Computed values

formula	space group	case	method	remark	volume [Å³/atom]	measured
GeSi2	#119	uniaxial strain ∥ [001]: -2%	GGA-PBE	-	21	-
Ca4P2O	#139	-	PBEsol+D4+SOC	-	21	-
14H-carborundum	-	biaxially strained by -1.6% in the (0001) plane	Tersoff (force field)	-	10	unstrained SiC (P3m1): volume = 10.35 Å³/atom (diffraction)
KScHf2Se6	Amm2	-	GGA-PBEsol	-	28	-
ZnGeO2	#129	-	rev-vdW-DF2	-	14	-
Fe2IrNi	P2/m	-	GGA-PBEsol	not the ground state	12	-
FePtPdNi	#25	-	MACE-MPA-0 (machine-learned potential)	-	14	-
ordered GeS0.375Se0.25Te0.375	#12	under an applied pressure of 1.5 GPa	SevenNet-l3i5 (machine-learned potential)	-	23	-
Ti2CuAl	#65	-	GGA-PBE	-	15	-
HCdOBr	P63mc	-	MACE-MPA-0 (machine-learned potential)	-	17	-
WSeTe	P-6m2	-0.75% biaxial strain in the (0001) plane	MACE-MPA-0+D3(BJ) (machine-learned potential)	-	22	-
AlB5N4P2	#8	-	rev-vdW-DF2	-	13	-
HfNb3O8	#71	under an applied pressure of 3 GPa	SevenNet-l3i5 (machine-learned potential)	-	12	-
Hf2MoNbN4	#187	-	GGA-PBEsol	-	11	-
SiO2	C2221	+2% uniaxial strain along [001]	non-SCC DFTB (tight binding)	-	14	unstrained SiO2 (C2221): volume = 15.08 Å³/atom (diffraction)
NiAs-type barium monoxide	#194	-	optB88-vdW	-	21	-
Ca7La	#187	biaxially strained by -3% in the (0001) plane	GGA-PBEsol	-	38	-
Bi2TiAlO6	P4/mmm	-	GGA-PBE	-	12	-
VTaC2	#123	-	MACE-MPA-0 (machine-learned potential)	-	10	-
AlB2P2N	#156	-	GGA-PBE	-	11	-
Ba2ScNbO6	#123	under an applied pressure of 7.5 GPa	GGA-PBEsol	-	13	-
SnHfGe2	#160	-	PET-OMAD-S (machine-learned potential)	-	22	-
ordered Cd0.5Zn0.5O	#156	-	r2SCAN+rVV10	-	14	-
ordered Mg0.5Cd0.5S	#156	-	PET-MAD-S 1.6 (machine-learned potential)	-	24	-